Computed values

formula, symmetry, system, method, remark, result, experiment
TaHfWC3 (tantalum hafnium tungsten carbide), No. 107, cell parameters taken from TaNbWC3, MS2, -, DOS near EF (about ±0.2 eV) 0.308 states/eV per atom, -
ditungsten nitride, No. 141, cell parameters taken from Ti2N, WC, -, DOS near EF (about ±0.2 eV) 0.722 states/eV per atom, -
AlB2-type vanadium diboride, No. 191, -, DFT-PBE, -, DOS near EF (about ±0.2 eV) 0.417 states/eV per atom; mean Fermi velocity ⟨vF⟩ 4.794 10⁵ m/s, -
ZrNbCN, No. 156, -, DFT-PBEsol, -, DOS near EF (about ±0.2 eV) 0.202 states/eV per atom; mean Fermi velocity ⟨vF⟩ 4.908 10⁵ m/s; Hill shear modulus 160.2 GPa; isotropic Young's modulus in the Voigt–Reuss–Hill (VRH) scheme 404.5 GPa; stiffness matrix element C11 526.8 GPa; stiffness matrix element C12 166.2 GPa, -
rutile-type rhodium dioxide, -, cell parameters taken from IrO2, DFT-PBEsol, -, DOS near EF (about ±0.2 eV) 0.633 states/eV per atom, -
HfTa2C3 (hafnium tantalum carbide), No. 139, -, DFT-PBE, -, DOS near EF (about ±0.2 eV) 0.285 states/eV per atom, -
D022 tantalum trialuminide, -, under 3 GPa pressure, AM05, -, DOS near EF (about ±0.2 eV) 0.152 states/eV per atom; mean Fermi velocity ⟨vF⟩ 3.554 10⁵ m/s, -
WMoCuAl5, P4/mmm, -, DFT-PBE, -, DOS near EF (about ±0.2 eV) 0.122 states/eV per atom, -
fluorite-type nickel disilicide, -, under 15 GPa pressure, DFT-r2SCAN, -, DOS near EF (about ±0.2 eV) 0.255 states/eV per atom; mean Fermi velocity ⟨vF⟩ 6.147 10⁵ m/s; unscreened plasma energy averaged over polarisation directions 5.208 eV; ρ0λ averaged over transport directions 14.57 10⁻¹⁶ Ω m², NiSi2 (Fm-3m) at ambient pressure: plasma energy = 4.6 eV
osmium, No. 194, -, DFT-PBEsol, -, DOS near EF (about ±0.2 eV) 0.575 states/eV per atom; mean Fermi velocity ⟨vF⟩ 7.955 10⁵ m/s; Hill shear modulus 280.1 GPa; isotropic Young's modulus in the Voigt–Reuss–Hill (VRH) scheme 694.4 GPa; stiffness matrix element C11 802.8 GPa; stiffness matrix element C12 251.6 GPa, "shear modulus = 275.2 GPa (single crystal, Hill average of measured single-crystal constants), Young's modulus = 675.2 GPa (single crystal, Hill average of measured single-crystal constants), C11 = 749.5 GPa (single crystal, 300 K), C12 = 229.9 GPa (single crystal, 300 K)"
ZrTiW2N4, I-4m2, -, revPBE, -, DOS near EF (about ±0.2 eV) 0.539 states/eV per atom, -
Zr2HfCN2, No. 139, cell parameters taken from Ti2HfCN2, WC, -, DOS near EF (about ±0.2 eV) 0.235 states/eV per atom, -
PtSn2 intermetallic, No. 225, cell parameters taken from PtAl2, optB86b-vdW, -, DOS near EF (about ±0.2 eV) 0.285 states/eV per atom; mean Fermi velocity ⟨vF⟩ 7.823 10⁵ m/s, -
delta-titanium hydride, -, -, PW91, -, DOS near EF (about ±0.2 eV) 0.583 states/eV per atom; mean Fermi velocity ⟨vF⟩ 1.905 10⁵ m/s, -
lanthanum aluminum germanide, No. 109, -, DFT-PBEsol, doubtful, DOS near EF (about ±0.2 eV) 0.181 states/eV per atom, -
B2 ruthenium aluminide, No. 221, "(111) plane strained biaxially by -2.25%, remaining dimensions unchanged", DFT-PBE, -, DOS near EF (about ±0.2 eV) 0.761 states/eV per atom; mean Fermi velocity ⟨vF⟩ 5.733 10⁵ m/s; unscreened plasma energy averaged over polarisation directions 8.034 eV; intraband plasma energy for polarisation parallel to the basal plane 8.091 eV; c-axis Drude plasma frequency 7.919 eV; ρ0λ averaged over transport directions 5.417 10⁻¹⁶ Ω m², -
rutile-type ruthenium(IV) oxide, -, -, DFT (LDA), -, DOS near EF (about ±0.2 eV) 0.561 states/eV per atom, -
Ti2CN, No. 166, -, DFT-r2SCAN, -, DOS near EF (about ±0.2 eV) 0.321 states/eV per atom; mean Fermi velocity ⟨vF⟩ 6.196 10⁵ m/s; unscreened plasma energy averaged over polarisation directions 6.293 eV; intraband plasma energy for polarisation parallel to the basal plane 6.397 eV; c-axis Drude plasma frequency 6.081 eV; ρ0λ averaged over transport directions 8.703 10⁻¹⁶ Ω m², -
barium monosilicide, No. 63, -, DFT-PBE, -, DOS near EF (about ±0.2 eV) 0.347 states/eV per atom, -
fluorite-type cobalt disilicide, No. 225, "ε_[001] = +0.75%, uniaxial", PBE+rVV10L, -, "DOS near EF (about ±0.2 eV) 0.349 states/eV per atom; mean Fermi velocity ⟨vF⟩ 7.378 10⁵ m/s; elastic strain energy 0.256 meV per atom; uniaxial stress (+ tensile, − compressive) 0.912 GPa", -
RuMo, R-3m, -, rSCAN, -, DOS near EF (about ±0.2 eV) 0.977 states/eV per atom; mean Fermi velocity ⟨vF⟩ 5.823 10⁵ m/s, -
Hf2Pd intermetallic, No. 139, -, PBE+SOC, -, DOS near EF (about ±0.2 eV) 0.597 states/eV per atom; mean Fermi velocity ⟨vF⟩ 4.749 10⁵ m/s, -
W2Al3 intermetallic, No. 139, -, DFT-PBEsol, -, DOS near EF (about ±0.2 eV) 0.493 states/eV per atom; Hill shear modulus 63.93 GPa; isotropic Young's modulus in the Voigt–Reuss–Hill (VRH) scheme 169.5 GPa; stiffness matrix element C11 188.1 GPa; stiffness matrix element C12 164.4 GPa; stiffness matrix element C13 117.5 GPa, -
rock-salt ZrN, Fm-3m, -0.75% biaxial strain in the (001) plane, DFT-PBEsol, -, DOS near EF (about ±0.2 eV) 0.320 states/eV per atom; mean Fermi velocity ⟨vF⟩ 10.47 10⁵ m/s; unscreened plasma energy averaged over polarisation directions 8.979 eV; intraband plasma energy for polarisation parallel to the basal plane 9.011 eV; c-axis Drude plasma frequency 8.914 eV; ρ0λ averaged over transport directions 6.572 10⁻¹⁶ Ω m², "ZrN (Fm-3m): plasma energy = 7.35 eV (film, 295 K, Drude-Lorentz fit to published optical spectra), plasma energy = 7.66 eV (film, 295 K, Drude-Lorentz fit to published optical spectra)"
gamma-titanium aluminide, No. 123, +3% (001) biaxial strain, optB88-vdW, -, DOS near EF (about ±0.2 eV) 0.938 states/eV per atom; mean Fermi velocity ⟨vF⟩ 3.562 10⁵ m/s; unscreened plasma energy averaged over polarisation directions 4.648 eV; intraband plasma energy for polarisation parallel to the basal plane 4.865 eV; c-axis Drude plasma frequency 4.179 eV; ρ0λ averaged over transport directions 9.166 10⁻¹⁶ Ω m², -
TaWMoRu, F-43m, -, DFT-PBEsol, -, DOS near EF (about ±0.2 eV) 0.759 states/eV per atom; mean Fermi velocity ⟨vF⟩ 4.009 10⁵ m/s; Hill shear modulus 121.8 GPa; isotropic Young's modulus in the Voigt–Reuss–Hill (VRH) scheme 320.3 GPa; stiffness matrix element C11 456.9 GPa; stiffness matrix element C12 203.3 GPa, -
TiMoN (titanium molybdenum nitride), No. 156, -, DFT-r2SCAN, -, DOS near EF (about ±0.2 eV) 0.416 states/eV per atom; mean Fermi velocity ⟨vF⟩ 4.967 10⁵ m/s; Hill shear modulus 130.3 GPa; isotropic Young's modulus in the Voigt–Reuss–Hill (VRH) scheme 332.6 GPa; stiffness matrix element C11 455.1 GPa; stiffness matrix element C12 107.7 GPa, -
TiWAl6, P4/mmm, -, DFT-PBE, -, DOS near EF (about ±0.2 eV) 0.331 states/eV per atom, -
Cr3Sn, Pm-3n, -, DFT-r2SCAN, -, DOS near EF (about ±0.2 eV) 0.895 states/eV per atom, -
CaCu2Si2 (calcium copper silicide), No. 139, cell parameters taken from SrCu2Si2, WC, -, DOS near EF (about ±0.2 eV) 0.313 states/eV per atom, -
MgAlSi (magnesium aluminum silicide), No. 129, cell parameters taken from NaAlSi, DFT-r2SCAN, -, DOS near EF (about ±0.2 eV) 0.391 states/eV per atom; unscreened plasma energy averaged over polarisation directions 6.567 eV; intraband plasma energy for polarisation parallel to the basal plane 7.087 eV; ρ0λ averaged over transport directions 11.35 10⁻¹⁶ Ω m²; (ρλ)_ab 9.975 10⁻¹⁶ Ω m²; out-of-plane (c-axis) ρλ product 15.67 10⁻¹⁶ Ω m², -
W2Si3 (tungsten silicide), No. 139, -, LAK, -, DOS near EF (about ±0.2 eV) 0.513 states/eV per atom, -